DFT results

According to r²SCAN, Co$_2$CaP$_2$ in I4/mmm has a V/N of 14.1 Å³/atom.

Experimentally, MgSO4 (Pnma) has a volume of 11.30 Å³/atom (4 K, diffraction). At the GGA-PBE level, magnesium sulfate in F$\bar{4}$3m shows a V/N of 20.4 Å³/atom.

According to r²SCAN, BaAl2O(BO3)2 in Cm has a bulk modulus B of 53 GPa.

At the r2SCAN+U level, dolomite-type YbCrB$_2$O$_6$ shows a net magnetic moment μ of 0.20 μ_B/atom.